| formula | space group | system | method | volume [Å³ per atom] | measured |
|---|---|---|---|---|---|
| intermetallic Ti₂W₅ | C2/m | uniaxial strain ε = -1.6% along [010] | r2SCAN meta-GGA | 16 | - |
| MgLi₂SiSe₄ | I4̄2m | - | r2SCAN meta-GGA | 23 | - |
| intermetallic Ni₅AgCu₄Sn₂ | Cm | - | r2SCAN meta-GGA | 13 | - |
| Ba₃MnSb₂O₆ | P3̄m1 | under 9 GPa pressure | r2SCAN meta-GGA | 16 | - |
| Ba₃Sr₃Ir₃Al₂Ga | Cm | - | DFT (PBEsol) | 34 | - |
| chalcopyrite ZnSnP₂ | I4̄2d | (001)-plane biaxial strain: +2% | PET-MAD-S 1.6 (machine-learned potential) | 23 | - |
| 6H-ZnS | P63mc | +1.5% uniaxial strain along [11-20] | Stillinger-Weber (force field) | 20 | unstrained ZnS (8-layer polytype, P63mc): volume 19.71 Å³/atom (diffraction) |
| Pd6AuCu | P4/mmm | +1.2% uniaxial strain along [001] | DFT (PBEsol) | 15 | - |
| scandium tin tantalum oxide (ScSn₂TaO₆) | P4/mmm | - | MACE-MPA-0 (machine-learned potential) | 14 | - |
| tantalum platinum sulfide (TaPtS₄) | P2/m | under 0.5 GPa pressure | optB88-vdW | 20 | - |
| La2Pd4GaAl3 | P-4m2 | -3.6% uniaxial strain along [001] | HSE06 hybrid DFT | 20 | - |
| Hf3TiCr2Si4 | Amm2 | -1% uniaxial strain along [100] | r2SCAN meta-GGA | 15 | - |
| Cu₂HgSnS₂Se₂ | P1 | under 1 GPa pressure | DFT (PBEsol) | 22 | - |
| intermetallic Mg₃Pt₃Zn₂ | Immm | (001)-plane biaxial strain: +1.5% | r2SCAN meta-GGA | 15 | - |
| NaCl-type YP | - | - | DFT-LDA | 21 | volume 22.57 Å³/atom (diffraction) |
| Ni3Ag6InSb | Cm | -0.5% uniaxial strain along [010] | HSE06 hybrid DFT | 16 | - |